Computed values

| Crystal | Space group | System | Method | Remark | Result | experiment |
|---|---|---|---|---|---|---|
| Y2ZrIr3 | No. 123 | -1% biaxial strain parallel to (001) | LDA | doubtful | density of states within about 0.2 eV of the Fermi level 0.441 states/eV per atom | - |
| Ti3Mo2Cu | No. 123 | - | r2SCAN+SOC | - | density of states within about 0.2 eV of the Fermi level 1.067 states/eV per atom | - |
| Sc5RhPd4 | No. 123 | - | optB86b-vdW | - | density of states within about 0.2 eV of the Fermi level 0.645 states/eV per atom | - |
| V3Nb3Ge2Si | No. 189 | - | r2SCAN | - | density of states within about 0.2 eV of the Fermi level 0.254 states/eV per atom; spin polarisation near the Fermi level -10.09 %; largest spin moment on one atom 1.421 μB | - |
| C11b niobium disilicide | - | - | PBEsol | - | density of states within about 0.2 eV of the Fermi level 0.312 states/eV per atom; mean Fermi velocity 6.777 10⁵ m/s; shear modulus (Hill average) 138.1 GPa; Young's modulus (Hill average) 330.6 GPa; energy relative to the P6422 structure 107.2 meV/atom; Poisson's ratio (Hill average) 0.197 | NbSi2 (P6222): shear modulus 153.2 GPa (single crystal, resonant ultrasound spectroscopy), Young's modulus 362.8 GPa; NbSi2 (P6422): Poisson's ratio 0.18 (single crystal, isotropic average of resonant ultrasound elastic constants) |
| Y3Tl | No. 221 | -1.5% biaxial strain parallel to (111) | PBEsol | - | density of states within about 0.2 eV of the Fermi level 1.385 states/eV per atom; mean Fermi velocity 2.402 10⁵ m/s; energy relative to the unstrained cell 4.165 meV/atom; mean in-plane stress, positive in tension -1.712 GPa | - |
| ZrTi2Si2 | P4/mbm | -3% uniaxial strain along [001] | PBEsol | - | density of states within about 0.2 eV of the Fermi level 0.734 states/eV per atom; energy relative to the unstrained cell 7.862 meV/atom; uniaxial stress, positive in tension -5.490 GPa | - |
| MgZrPt4Ga2 | No. 38 | +3% (001) biaxial strain, out-of-plane dimension fixed | r2SCAN | - | density of states within about 0.2 eV of the Fermi level 0.348 states/eV per atom; mean in-plane stress, positive in tension 9.623 GPa | - |
| Cd4MgIn3 | No. 166 | - | HSE06 | - | density of states within about 0.2 eV of the Fermi level 0.381 states/eV per atom | - |
| Hf3Pd2In3 | No. 189 | - | r2SCAN | - | density of states within about 0.2 eV of the Fermi level 0.614 states/eV per atom | - |
| Nb3VMoC5 | No. 8 | - | HSE06 | - | density of states within about 0.2 eV of the Fermi level 0.324 states/eV per atom | - |
| Ta5Ag3 | No. 12 | +1.6% biaxial strain parallel to (010) | PBEsol | - | density of states within about 0.2 eV of the Fermi level 0.849 states/eV per atom; energy relative to the unstrained cell 7.483 meV/atom; mean in-plane stress, positive in tension 4.396 GPa | - |